Simulation summary

cubic HfO2 (space group Fm-3m)
functional: rVV10+U
Poisson's ratio (Hill average): 0.307
longitudinal speed of sound in a polycrystal: 6.130 km/s
transverse speed of sound in a polycrystal: 3.233 km/s
elastic Debye temperature: 481.2 K
lab value: HfO2 (P21/c): Debye temperature = 484 K (polycrystal, from elastic constants, from sonic-resonance elastic moduli); HfO2 (phase not stated): Poisson's ratio = 0.2